Computed values

crystal  space group  case  functional  remark  result  expt.
AgBC4PN3  R3m  +1.2% axial strain in the [11-20] direction  DFT-r2SCAN  -  energy relative to the unstrained cell 0.020 meV/atom; uniaxial stress, positive in tension 0.139 GPa  -
Ba5In  P4/mmm  -  DFT-PBEsol  -  elastic constant C33 11.66 GPa; elastic constant C44 9.32 GPa; Poisson's ratio (Hill average) 0.228; longitudinal speed of sound in a polycrystal 2.119 km/s; transverse speed of sound in a polycrystal 1.258 km/s; elastic Debye temperature 111.9 K  -
La3Pt3Bi4  I-43d  under biaxial strain of +1% in the (001) plane  PET-OMAD-S (machine-learned potential)  -  energy relative to the unstrained cell 1.671 meV/atom; mean in-plane stress, positive in tension 1.004 GPa  -
Cu2InAlS2Se2  P1  pressurized to 6 GPa  DFT-HSE06  -  mean electron effective mass 0.19 electron masses  -
Si7Ge2Sn5  R3m  -1.6% biaxial strain in the (10-10) plane  DFT-r2SCAN  -  lattice constant c 70.21 Å; density 4.455 g/cm³; mean distance to the nearest neighbour 2.458 Å; shortest distance from Sn to its first shell of neighbours 2.549 Å; longest distance from Sn to its first shell of neighbours 2.789 Å; strain normal to the (10-10) plane 1.043 %  -
PtCu2Al3  P-3m1  -  DFT-r2SCAN  -  density 8.318 g/cm³; mean distance to the nearest neighbour 2.544 Å; lattice constant a 4.237 Å; lattice constant c 5.177 Å; mean distance from the Pt site to its 8 nearest neighbours 2.596 Å  -
cristobalite-type GeO2  P41212  -  evGW0@r2SCAN  -  calculated smallest direct gap 6.659 eV  GeO2 (rutile, P42/mnm): band gap = 4.68 eV
Ba2Zn2Se3S  Pm  -  DFT-HSE06  -  volume 35 Å³ per atom  -
CrIr3  Pm-3m  +1.5% shear strain between [110] and [001]  DFT-r2SCAN  -  net magnetic moment 0.3 μB per atom  -
AgIrS2  P-3m1  -  r2SCAN+D3(BJ)  -  lowest optical phonon at the zone centre (negative if imaginary) 18.12 cm⁻¹  -
Ni2SiGe  Fm-3m  pressurized to 8 GPa  DFT-r2SCAN  -  density of states within about 0.2 eV of the Fermi level 0.325 states/eV per atom; mean Fermi velocity 6.810 10⁵ m/s  -
alpha-PbO2-type SnO2  -  -  RPA@r2SCAN  -  formation energy -1.9 eV per atom  SnO2 (tetragonal, P42/mnm): formation enthalpy = -581 kJ/mol (293 K)
rhombohedral LaCuO3  -  +1% (0001) biaxial strain, out-of-plane dimension fixed  DFT-HSE06  -  density of states within about 0.2 eV of the Fermi level 0.165 states/eV per atom  -
RhCu5  Amm2  -  AM05  -  density of states within about 0.2 eV of the Fermi level 0.614 states/eV per atom  -
anti-CdCl2-type Cs2O  -  under biaxial strain of -1.5% in the (0001) plane  PBE0@PBE  -  calculated smallest direct gap 3.638 eV  unstrained Cs2O (R-3m): smallest direct gap = 2.2 eV (powder, 4.2 K, optical absorption)
Y3Lu3Al2N  Fmm2  -  PET-MAD-S 1.6 (machine-learned potential)  -  lowest optical phonon at the zone centre (negative if imaginary) 32.84 cm⁻¹  -
C4H8N2O4  C2/m  -  HSE06+D3  doubtful  hole mass (harmonic mean over directions) 5.856 m_e  -
anosovite-type Ta3N5  -  +3% axial strain in the [001] direction  PET-OMat-S (machine-learned potential)  -  volume 13 Å³ per atom  unstrained Ta3N5 (Cmcm): volume = 12.73 Å³/atom (diffraction)
Ti8FeCo3In4  P1  pressurized to 12 GPa  DFT-HSE06  -  calculated band gap 0.0 eV  -
CuZn  Pmmn  -  DFT-PBEsol  -  volume 12 Å³ per atom  CuZn (Pm-3m): volume = 12.77 Å³/atom (diffraction)
Ti3AlC2  P63/mmc  under biaxial strain of -1% in the (11-20) plane  PET-MAD-S 1.6 (machine-learned potential)  -  energy relative to the unstrained cell 2.764 meV/atom; mean in-plane stress, positive in tension -3.623 GPa  -
BiSeI  P21/m  -  HSE06+D3  -  volume 37 Å³ per atom  BiSeI (Pnma): volume = 32.34 Å³/atom (293 K, diffraction)
HP-clinoenstatite MgSiO3  -  under biaxial strain of +1% in the (100) plane  revTPSS  -  median energy of the optical transitions 12.57 eV  -
Pb2As2S3Po2  P-3m1  -  DFT-HSE06  -  calculated smallest direct gap 0.411 eV  -
LaScOTe2  P4/nmm  -  WC  -  calculated band gap 0.0 eV  -
CaAg2S2  P-3m1  pressurized to 10 GPa  GW (G0W0@HSE06)  -  calculated smallest direct gap 2.279 eV; median energy of the optical transitions 6.882 eV  -
Nb5Se3S  Cm  -  DFT (LDA)  doubtful: it includes the strain energy of another functional's geometry  formation energy -0.9 eV per atom  -
Pb2H6Zn  P21/c  -  r2SCAN+rVV10  -  mean electron effective mass 0.31 electron masses  -
TiNbRu2Co2  Imm2  +2.25% (010) biaxial strain, out-of-plane dimension fixed  MACE-MPA-0 (machine-learned potential)  -  energy relative to the unstrained cell 20.06 meV/atom; mean in-plane stress, positive in tension 9.527 GPa  -
Ge2Sn2STe3  P4mm  -  DFT-HSE06  -  onset of strong absorption (10 per μm) 0.983 eV; reflectance at 589 nm 66.49 %; refractive index at 589 nm 4.535; refractive index at 193 nm 1.161; extinction coefficient at 193 nm 1.923  -
Zr2NiGeSi  C2/m  under biaxial strain of -1.2% in the (001) plane  DFT-r2SCAN  -  lattice constant a 9.765 Å; lattice constant b 3.860 Å; lattice constant c 9.673 Å; density 7.026 g/cm³; mean distance to the nearest neighbour 2.480 Å; shortest distance from Ni to its first shell of neighbours 2.252 Å  -
CuAlSSe  I212121  under biaxial strain of +3% in the (010) plane  DFT-r2SCAN  -  volume 20 Å³ per atom  -